First-principles data

According to r²SCAN+U, CrO3Te (space group Pnma, orthorhombic) has a volume of 13.2 Å³ per atom.
At the r²SCAN level, Au2F8Mg (space group P-1, triclinic) shows a volume of 15.3 Å³ per atom. Measurements on Au2F8Mg (P21/c) find a volume of 14.02 Å³/atom (diffraction).